Task: estimate the PBEsol result for the (001) surface of TaNi2 (space group I4/mmm) (11.7 Å film).
Answer: DOS within ~0.2 eV of E_F 0.621 states/eV per atom

Task: estimate the rev-vdW-DF2 result for a 2D sheet of ordered W0.5Mo0.5Se2 (space group Pmma) (1L).
Answer: computed bandgap energy 1.5 eV
In the lab, W0.5Mo0.5Se2 (monolayer, P63/mmc) shows an optical gap of 1.65 eV (monolayer, 12 K, photoluminescence).

Task: estimate the HSE03 result for ordered Ba0.5Sr0.5TiO3 (space group Cm).
Answer: computed widest DOS gap near the Fermi level E_F 3.365 eV and computed energy separation between the highest filled and lowest empty states 3.365 eV
In experiments on Ba0.5Sr0.5TiO3 (alloy, Pm-3m), the optical gap is 3.2 eV (film, spin-coated at 8000 rpm on Si(100), annealed 850 C, reflectance Tauc plot).

Q: What does PBE give for Li2MgMn3O8 (space group R-3m)?
A: The largest atomic spin magnetic moment is 2.496 Bohr magnetons.
When Li2MgMn3O8 (cation-ordered cubic spinel, P4332) is measured, the ordered moment is 3 μB (powder, for Mn, 1.8 K, SQUID magnetisation isotherm up to 7 T).